Computed values

| Compound | Symmetry | Method | Average volume per atom [Å3/atom] | experiment |
|---|---|---|---|---|
| BF$_{4}$Ga | I$\bar{4}$2m | r2SCAN | 15.4 | - |
| Ag$_{16}$Ga$_{15}$S$_{8}$ScSe$_{24}$ | P1 | HSE06 | 24.4 | - |
| FeO$_{6}$PdSr$_{2}$ | R$\bar{3}$ | r2SCAN | 11.8 | - |
| Ba$_{3}$S$_{7}$U | Imm2 | r2SCAN | 28.0 | - |
| BIr$_{6}$Pa$_{2}$ | Fm$\bar{3}$m | PBEsol | 15.5 | - |
| alpha-GeTe | R3m | r²SCAN+rVV10 | 27.2 | GeTe (Fm-3m): volume = 27.16 Å³/atom (diffraction) |
| CaSiF6 | Fm-3m | r2SCAN | 15.2 | - |
| Ge3TeSe2 | C2/m | r²SCAN+rVV10 | 25.5 | - |
| MoO$_{6}$V$_{3}$ | R$\bar{3}$ | r²SCAN+U | 11.0 | - |
| Ba5SnTa36O96 | C2 | r2SCAN | 13.1 | - |
| O$_{48}$Pb$_{16}$RuTi$_{15}$ | I4mm | r2SCAN | 13.0 | - |
| BaNb$_{4}$O$_{6}$ | P4/mmm | r2SCAN | 13.1 | - |
| chromium aluminum carbide MAX phase | P6$_{3}$/mmc | PBEsol | 10.8 | - |
| Ni$_{2}$PtSn$_{4}$ | C2/m | r²SCAN+rVV10 | 18.5 | - |
| tetragonal perovskite strontium hafnate | - | r2SCAN | 13.7 | - |
| IrNiZr | P6$_{3}$/mmc | r2SCAN | 15.0 | - |
| BiS$_{5}$Sc$_{7}$ | Cmcm | r²SCAN+rVV10 | 19.1 | - |
| Mg$_{3}$PdAl$_{4}$(HPO$_{4}$)$_{4}$(PO$_{4}$)$_{4}$·8H$_{2}$O | P1 | r2SCAN | 10.0 | - |
| Be15GaSi16As32 | I-4 | r²SCANh | 19.0 | - |
| Br$_{6}$FeIr | P$\bar{3}$1c | r²SCAN+U+rVV10 | 26.6 | - |
| CsDySe$_{2}$ | R$\bar{3}$m | r2SCAN | 32.5 | - |
| YScIn | P63/mmc | r²SCAN+rVV10 | 25.6 | - |
| C$_{16}$RuSi$_{15}$ | Cm | r2SCAN | 10.5 | - |
| Cd4ZnTe5 | I-4 | r²SCAN+rVV10 | 33.2 | - |